{"compound": "NbCoNiAl", "space_group": "F-43m", "system": "-0.5% biaxial strain in the (001) plane", "method": "revTPSS", "calculated VBM–CBM gap [eV]": 0.00}
{"compound": "Sr4MgS5", "space_group": "I4/mmm", "method": "PET-OMat-S (machine-learned potential)", "C44 [GPa]": 27.82, "VRH Poisson's ratio": 0.229, "polycrystalline longitudinal sound velocity [km s⁻¹]": 5.255, "S-wave velocity of the polycrystalline material [km s⁻¹]": 3.117, "Debye temperature from elastic constants [K]": 346.1}
{"compound": "TiSiO4", "space_group": "P2_1", "method": "HSE06", "calculated smallest direct gap [eV]": 5.443}
{"compound": "BaSrCaLaTe4", "space_group": "P2/m", "method": "r²SCAN", "Debye temperature from elastic constants [K]": 210.5}
{"compound": "Ca5Au4Mg", "space_group": "P4/mmm", "system": "+1.2% uniaxial strain along [001]", "method": "r²SCAN+D3(BJ)", "average DOS within approximately ±0.2 eV of the Fermi level [states/eV per atom]": 0.661}
{"compound": "In2BiSe", "space_group": "P4/mmm", "method": "HISS", "calculated VBM–CBM gap [eV]": 0.00}
{"compound": "δ-WN", "system": "+2.25% shear strain between [0001] and [1-100]", "method": "r²SCAN", "average DOS within approximately ±0.2 eV of the Fermi level [states/eV per atom]": 0.499, "mean magnitude of the group velocity on the Fermi surface [10⁵ m/s]": 7.184, "ΔE vs. the undeformed cell [meV per atom]": 1.787, "shearing stress (τ) [GPa]": 2.645}
{"compound": "Co2AuSn", "space_group": "P4/mmm", "system": "-1% biaxial strain in the (100) plane", "method": "LDA", "mean atomic volume [Å³ per atom]": 13.5}
{"compound": "V2MoNi", "space_group": "P4/mmm", "system": "at 3 GPa", "method": "r²SCAN", "calculated VBM–CBM gap [eV]": 0.00}
{"compound": "Fe3Al2", "space_group": "Fdd2", "system": "-0.8% biaxial strain in the (010) plane", "method": "MEAM (force field)", "mean atomic volume [Å³ per atom]": 12.5}
{"compound": "4Hc-TaSe2", "space_group": "P63mc", "method": "HSE06+D3(BJ)", "average DOS within approximately ±0.4 eV of the Fermi level [states/eV per atom]": 0.509}
{"compound": "In3GaAl3As7", "space_group": "R3m", "method": "PET-OMAD-S+D3(BJ) (machine-learned potential)", "bulk modulus B [GPa]": 65}
{"compound": "Na2FeC5N6H4O3", "space_group": "Pnnm", "system": "-1% biaxial strain in the (001) plane", "method": "PET-MAD-S 1.6 (machine-learned potential)", "mean atomic volume [Å³ per atom]": 13.0, "measured": "unstrained Na2FeC5N6H4O3 (Pnnm): volume 13.47 Å³/atom (100 K, diffraction)"}
{"compound": "Al5Ga3As6Sb2", "space_group": "Cm", "method": "M08-HX", "calculated smallest direct gap [eV]": 3.448}
{"compound": "BaAlO3", "space_group": "Pm-3m", "method": "MACE-MPA-0 (machine-learned potential)", "G_VRH [GPa]": 62.41, "polycrystalline Young's modulus (Hill) [GPa]": 163.6, "C11 [GPa]": 204.5, "C12 [GPa]": 113.4, "C44 [GPa]": 77.10, "VRH Poisson's ratio": 0.310}
{"compound": "ScAg2InS4", "space_group": "P2/m", "system": "on the lattice of ScAg2BiS4", "method": "r²SCAN", "calculated smallest direct gap [eV]": 0.461}
{"compound": "Ba2AlNbO6", "space_group": "Fm-3m", "method": "GGA-PBEsol", "formation energy per atom [eV per atom]": -3.11}
{"compound": "AgBC4N4", "space_group": "P-43m", "method": "r²SCAN", "bulk modulus B [GPa]": 37}
{"compound": "TaCoRh6", "space_group": "P4/mmm", "method": "LDA", "remark": "doubtful: it includes the strain energy of another functional's geometry", "formation energy per atom [eV per atom]": -0.23}
{"compound": "Cd5BeS3Te3", "space_group": "Cm", "system": "-3.6% biaxial strain in the (001) plane, other dimensions held", "method": "GGA-PBEsol", "effective mass of electrons [m₀]": 0.13}
{"compound": "C16H15", "space_group": "P-1", "method": "HSE06+D3(BJ)", "remark": "doubtful: the cell isn't fully relaxed", "calculated VBM–CBM gap [eV]": 1.58}
{"compound": "anti-CdCl2-type Cs2O", "space_group": "R-3m", "system": "+1.5% biaxial strain in the (0001) plane", "method": "LDA", "remark": "without LO-TO splitting", "top zone-centre optical mode [cm^-1]": 312}
{"compound": "CdMgS2", "space_group": "I-42d", "system": "on the lattice of PbMgS2", "method": "HSE06", "nearest-neighbor distance averaged over all atoms [Å]": 2.624, "mean bond length between the Cd site and its 4 nearest neighbours [Å]": 2.691}
{"compound": "C7H5Br2NO2", "space_group": "P-1", "system": "+3% uniaxial strain along [001]", "method": "HSE06+D3(BJ)", "calculated VBM–CBM gap [eV]": 3.75}
{"compound": "C14H8S6", "space_group": "P2_1/c", "method": "HSE06+D3(BJ)", "remark": "doubtful: the cell isn't fully relaxed", "mean atomic volume [Å³ per atom]": 12.7, "measured": "volume 13.42 Å³/atom (298 K, diffraction)"}
{"compound": "Sc3Ru2Ga", "space_group": "P4/mmm", "system": "+2% biaxial strain in the (001) plane, other dimensions held", "method": "MACE-MPA-0 (machine-learned potential)", "ΔE vs. the undeformed cell [meV per atom]": 11.41, "average in-plane normal stress (+ tensile, − compressive) [GPa]": 5.040}
{"compound": "Mg2Al2Se5", "space_group": "P-3m1", "system": "at 3 GPa", "method": "GLLB-SC", "remark": "doubtful: the result may have an error that comes from the set-up or the analysis", "calculated smallest direct gap [eV]": 3.226}
{"compound": "C8H10INO", "space_group": "P-1", "method": "rVV10", "effective mass of electrons [m₀]": 3.12}
{"compound": "UReB3", "space_group": "P6_3/mmc", "system": "+0.8% uniaxial strain along [11-20]", "method": "HSE06", "calculated VBM–CBM gap [eV]": 0.00}
{"compound": "BaCu2O2", "space_group": "I4_1/amd", "method": "GGA-PBEsol", "effective mass of electrons [m₀]": 0.33}
{"compound": "Co6GaAl5", "space_group": "Cmmm", "system": "-0.5% biaxial strain in the (001) plane", "method": "GGA-PBEsol", "average DOS within approximately ±0.4 eV of the Fermi level [states/eV per atom]": 0.511, "ΔE vs. the undeformed cell [meV per atom]": 0.549, "average in-plane normal stress (+ tensile, − compressive) [GPa]": -1.508}
{"compound": "C3H3IO2", "space_group": "Cmce", "system": "at 1.5 GPa", "method": "r²SCAN+rVV10", "effective mass of electrons [m₀]": 1.77}